Computed values

Calculations on Ag2ScSbSe4 [Cmme] with r2SCAN meta-GGA yield an average volume per atom of 22.9 Å^3/atom. Calculations on PbMg2ZnTe4 [#25] with DFT-LDA yield a CBM effective mass of 0.50 m_e. Calculations on CuCoGe [#189] with PET-OMat-S (machine-learned potential) yield a wavenumber of the lowest-lying optical phonon at the Brillouin zone centre (negative if imaginary) of 119.0 1/cm. With HLE16, we obtain for Bi6O8Te [#148] a theoretical bandgap of 2.49 eV. In the lab, unstrained CuMnO2 (triclinic, magnetically ordered, P-1) shows an ordered moment of 3.05 μB (powder, for Mn, earlier neutron diffraction). Calculations on CuMnO2 [#2] (+1% uniaxial deformation along [100], cell otherwise fixed) with DFT (PBEsol) yield a maximum local spin moment of 3.488 μ_B, an elastic strain energy of 0.668 meV per atom and a uniaxial stress (tension positive) of 2.336 GPa. With r2SCAN meta-GGA, we obtain for CaMnO2 [#123] (remark: not the ground state) an electronic DOS in a window of about ±0.2 eV centered on the Fermi energy of 0.186 states/eV per atom, an avg. Fermi velocity vF of 5.357 10⁵ m/s, a spin polarisation in the vicinity of the Fermi level of 12.91 % and a maximum local spin moment of 3.519 μ_B. Calculations on wurtzite MgS with HISS (remark: doubtful: it includes the strain energy of another functional's geometry) yield a total energy per atom referenced to the zinc-blende (B3) structure of -9.67 meV per atom. With MS-B86bl, we obtain for HfCoSi [#62] (biaxially strained by +2.4% in the (001) plane) an electronic DOS in a window of about ±0.4 eV centered on the Fermi energy of 0.664 states/eV per atom. With r2SCAN meta-GGA, we obtain for YAgSe2 [#12] (biaxially strained by +1.5% in the (100) plane) a hole effective mass (harmonic mean over directions) of 0.679 m_e, an elastic strain energy of 3.030 meV per atom and an average of the two in-plane principal stresses (tension taken as positive) of 1.252 GPa. With r2SCAN meta-GGA, we obtain for Ta6O [#12] a mean distance d_avg of the 7 nearest atoms from the O site of 2.346 Å. With HSE06+BSE, we obtain for MgGa2GeO6 [#146] (with the lattice vectors of MgGa2SnO6) a R at 589 nm of 12.35 % and an index of refraction n for 589 nm light of 2.083. In the lab, In3Se4 (phase not stated) shows an optical gap of 0.55 eV (approximate, self-doped n-type). Calculations on In3Se4 [R-3m] (at 1 GPa) with rVV10 yield a theoretical bandgap of 0.00 eV.